DFT results

Calculations on ordered Mg0.75Cd0.25O (space group P4/nmm) with SevenNet-0 (machine-learned potential) yield a volume of 11 Å³ per atom.

With MACE-MPA-0 (machine-learned potential), we obtain for La3InO (space group P4/mmm) a volume of 26 Å³ per atom.

With PET-OMat-S+D3(BJ) (machine-learned potential), we obtain for ScIn2N3 (space group P-3m1) (-1% biaxial strain in the (0001) plane) a volume of 12 Å³ per atom.

With SevenNet-0 (machine-learned potential), we obtain for AlBN2 (space group R3m) a volume of 8 Å³ per atom.

With PET-OMAD-S (machine-learned potential), we obtain for RbMgSbI6 (space group P312) (at 6 GPa) a volume of 34 Å³ per atom.

With r²SCAN, we obtain for intermetallic W4Nb (space group P-1) a volume of 16 Å³ per atom.

With HISS, we obtain for L12 Ni3Sn (space group Pm-3m) a volume of 12 Å³ per atom. In experiments on it, the volume is 13.03 Å³/atom (diffraction).

Calculations on intermetallic NbCoGa2 (space group P4/mmm) with GGA-PBEsol yield a volume of 14 Å³ per atom.